Calculated properties

ordered In0.75Ga0.25Se0.75S0.25, nanosheet, isotropic in-plane strain of -2.4% | LDA | CBM effective mass 0.19 m₀
HfWN2 in No. 187 | LDA | θD^el 570.8 K
TiMo3Te8 in P-6m2 | rVV10 | ΔEf -0.26 eV/atom
MnPd in No. 194 | MACE-MPA-0 (machine-learned potential) (remark: not the ground state) | ΔEf -0.06 eV/atom
ordered Si0.5Ge0.5 in No. 51 | B3LYP | calculated smallest valence-to-conduction band gap at the same k-point 1.821 eV
BaSnS2 in No. 14, uniaxial strain ε = +2% along [010] | r²SCAN | lattice parameter a 6.125 Å | b-axis lattice constant 12.57 Å | lattice constant c 6.292 Å | theoretical density 4.419 g cm⁻³ | avg. NN distance rNN 2.712 Å | distance from barium to the closest atom in its first coordination shell 3.166 Å; vs measured: BaSnS2 (monoclinic, P21/c): a = 6.092, b = 12.162, c = 6.246 Å (P21/c setting, powder XRD, on the paper's own axes); unstrained BaSnS2 (monoclinic, P21/c): density 4.6298 g/cm³ (X-ray density)
RuTiS4 in No. 65 | PBEsol | lattice parameter a 7.835 Å | b-axis lattice constant 7.885 Å | lattice constant c 3.485 Å | theoretical density 4.276 g cm⁻³ | avg. NN distance rNN 2.327 Å | distance from ruthenium to the closest atom in its first coordination shell 2.300 Å
SrFeSO2 in No. 123 | PET-OMat-S (machine-learned potential) | wavenumber of the lowest-lying optical phonon at the Brillouin zone centre (negative if imaginary) -120.4 cm^-1
Zn2TeSe in P-4m2, +0.5% biaxial strain in the (100) plane | PBE | calculated band gap Eg 0.81 eV; vs measured: unstrained ZnSe0.5Te0.5 (alloy, F-43m): band gap 2.3 eV
FeB-type titanium monosilicide in No. 62, ε_biax = +3% in the (001) plane, all other strains zero | r²SCAN | density of states within about 0.2 eV of the Fermi energy 0.286 states/eV per atom
rhombohedral bismuth ferrite in No. 161 | SCAN (remark: not the ground state) | largest atomic spin magnetic moment 4.178 μB; vs measured: ordered moment 3.75 μB (R3c, for Fe)
PbSrFeBiO6 in No. 216, under 4 GPa pressure | PBEsol | volume per atom 13.0 Å³ per atom